Calculated properties

At the r²SCAN level, tetragonal Ba2HfO4 in I4/mmm shows an average volume per atom of 17 Å³/atom.

At the r²SCAN level, γ-LiAlSiO4 shows an average volume per atom of 12 Å³/atom. Experimentally, LiAlSiO4 (Pc) has a volume of 11.67 Å³/atom (diffraction).

At the GGA-PBEsol level, ZrNbC2 in R-3m shows an average volume per atom of 12 Å³/atom.

At the r²SCAN+rVV10 level, monoclinic BaSn2S3 in P21/m shows an average volume per atom of 27 Å³/atom. Experiment gives it a volume of 26.70 Å³/atom (diffraction).

According to r²SCAN, Pt2Cu in P-3m1 has an average volume per atom of 14 Å³/atom.

At the r²SCAN+rVV10 level, orthorhombic ordered GaAl2O5 in Pnnm shows an average volume per atom of 12 Å³/atom.

At the r²SCAN+rVV10 level, monoclinic Cu8Ge3 in P21/m shows an average volume per atom of 12 Å³/atom.

According to HSE06+D3, rhombohedral HgGaSbTe in R3m has an average volume per atom of 30 Å³/atom.

According to r²SCAN, trigonal Nb10Ge7 in P-31m has an average volume per atom of 17 Å³/atom.

At the r²SCAN+rVV10 level, Al2GeTe in R-3m shows an average volume per atom of 26 Å³/atom.

According to r²SCAN, tetragonal BaPd2As2 in I4/mmm has an average volume per atom of 21 Å³/atom.

According to r²SCAN+rVV10, monoclinic Sr3La(CN2)2F5 in Cm has an average volume per atom of 14 Å³/atom.

According to r²SCAN+rVV10, Hf2MoIn in Fm-3m has an average volume per atom of 19 Å³/atom.

At the r²SCAN level, triclinic TlMg8Sb7F40 in P1 (no spin) shows an average volume per atom of 14 Å³/atom.

At the r²SCAN level, orthorhombic Mg2GaAsN4 in Pmn21 shows an average volume per atom of 12 Å³/atom.

According to r²SCAN, B3 ZnO has an average volume per atom of 12 Å³/atom. Experimentally, ZnO (P63mc) has a volume of 11.80 Å³/atom (diffraction).

According to r²SCAN, CaTa2Ru3 in P4/mmm has an average volume per atom of 17 Å³/atom.

According to HSE06, SrSnTeO6 in P312 has an average volume per atom of 15 Å³/atom.

At the r²SCAN level, cubic ordered In1.5Al0.5O3 in Ia-3 shows an average volume per atom of 12 Å³/atom.

At the r²SCAN+rVV10 level, monoclinic PbCu2O2 in C2/c shows an average volume per atom of 15 Å³/atom. Measurements on PbCu2O2 (C2/c) find a volume of 15.08 Å³/atom (diffraction).

At the r²SCAN level, cubic YIrGa3 in Pm-3m shows an average volume per atom of 17 Å³/atom.

According to r²SCAN+rVV10, monoclinic Ba(N3)2 in P21/m has an average volume per atom of 16 Å³/atom.

According to r²SCAN, orthorhombic VMnP2 in Pmc21 (no spin) has an average volume per atom of 12 Å³/atom.

According to r²SCAN, HfTi2N4 in Cmcm has an average volume per atom of 10 Å³/atom.

According to r²SCAN, tetragonal Sr5In3 in I4/mcm has an average volume per atom of 40 Å³/atom. Experimentally, Sr5In3 (I4/mcm) has a volume of 39.25 Å³/atom (diffraction).

At the r²SCAN level, orthorhombic Sc4PtTe in Pnma shows an average volume per atom of 22 Å³/atom.

At the r²SCAN+rVV10 level, BaAgPb4 in Cmcm shows an average volume per atom of 30 Å³/atom.

At the HSE06 level, BaCa7Ge16O40 in C2 shows an average volume per atom of 12 Å³/atom.

At the r²SCAN level, hexagonal Ti24Ge8C17 in P-6m2 (no spin) shows an average volume per atom of 12 Å³/atom.

At the r²SCAN level, triclinic Ag16Zn8MoSi7O32 in P1 shows an average volume per atom of 13 Å³/atom.

At the r²SCAN level, orthorhombic Li2CdSiS4 in Pmn21 shows an average volume per atom of 21 Å³/atom.

According to HSE06, Tb2SnTe in I41/amd has an average volume per atom of 30 Å³/atom.